Simulation summary

rock-salt AsDy; r²SCAN0; volume per atom: 24 Å³ per atom [observed: volume 24.14 Å³/atom (diffraction)]
GeIn2Na2Se6 (#9); SCAN; volume per atom: 29 Å³ per atom [observed: volume 28.33 Å³/atom (293 K, diffraction)]
RbTiO(AsO4) (Pna21); r²SCANh; volume per atom: 15 Å³ per atom [observed: volume 14.90 Å³/atom (295 K, diffraction)]
LiPZn (#216); PBE+D3; volume per atom: 15 Å³ per atom [observed: volume 16.08 Å³/atom (diffraction)]
chalcopyrite ZnSnAs2 (I-42d); vdW-DF-cx; volume per atom: 25 Å³ per atom [observed: volume 25.04 Å³/atom (diffraction)]
NTb (#225); vdW-DF2; volume per atom: 16 Å³ per atom [observed: volume 15.01 Å³/atom (diffraction)]
Nb2S11Tl4 (#2); r²SCAN0; volume per atom: 27 Å³ per atom [observed: volume 25.44 Å³/atom (diffraction)]
B6Ba2H4O13 (#4); optB86b-vdW; volume per atom: 10 Å³ per atom [observed: volume 9.86 Å³/atom (296 K, diffraction)]